Computed values

formula; space group; system; observed; functional; result
Ti6GaBSb; P-6; -; -; PBE; volume 16.1 Å³/atom
ordered Zr0.5Hf0.5O2; P-4m2; +2% equibiaxial strain in (001), other strain components zero; -; HSE06@PBE; calculated bandgap 5.96 eV
GeS; -; sheet, -1.2% biaxial strain in its plane; -; PBEsol; "average nearest-neighbor distance ⟨dNN⟩ 2.380 angstrom; separation of the outermost nuclei along the surface normal 2.406 angstrom; minimum distance from S to its nearest neighbors 2.380 angstrom; longest S bond length in the first coordination shell 2.500 angstrom"
NaCl-type calcium telluride; -; -; volume = 31.93 Å³/atom (diffraction); PET-OMat-S (machine-learned potential); volume 32.8 Å³/atom
Ag2Au7Sn3; P3m1; -; -; PBE; density of states within about 0.4 eV of the Fermi energy 0.245 states/eV per atom
GaIn2BN4; Pm; -; -; r2SCAN; orientationally averaged effective hole mass (harmonic average) 0.330 mₑ
Pb3Zr2TiO9; Amm2; at 4 GPa; -; PBE0; calculated minimum direct band gap 4.714 eV
MgHgSeTe; R3m; [1-100] axis strained uniaxially by -4.5%; -; PBE; "energy relative to the unstrained structure 8.089 meV atom⁻¹; tension-positive uniaxial stress -1.692 GPa"
ordered Nb0.75Ta0.25O2; C222; under +2.25% shear between [100] and [001]; -; PBEsol; "density of states within about 0.4 eV of the Fermi energy 0.201 states/eV per atom; energy relative to the unstrained structure 3.515 meV atom⁻¹; τ 5.216 GPa"
IrAuGe2; Pmn21; -; -; PET-OMAD-S (machine-learned potential); E_form -0.14 eV/atom
WGeSi; Cm; [010] axis strained uniaxially by -4.5%; -; r2SCAN; "lattice parameter a 8.699 angstrom; unit-cell edge length b 3.121 angstrom; lattice constant c 12.80 angstrom; crystal density 11.35 g/cm3; average nearest-neighbor distance ⟨dNN⟩ 2.604 angstrom; minimum distance from Si to its nearest neighbors 2.567 angstrom"
CoPd2Ni3; C2; [001] axis strained uniaxially by -1%; -; MACE-MPA-0 (machine-learned potential); volume 12.6 Å³/atom